DFT results

Crystal  Symmetry  Case  Functional  Result  expt.
otavite (CdCO3)  -  pressure: 1.5 GPa  DFT-LDA  volume per atom 10.7 Å^3/atom  CdCO3 (R-3c) at ambient pressure: volume 11.39 Å³/atom (diffraction)
HgSn2Se2Te  P3m1  -  DFT (PBEsol)  E_f -0.29 eV per atom  -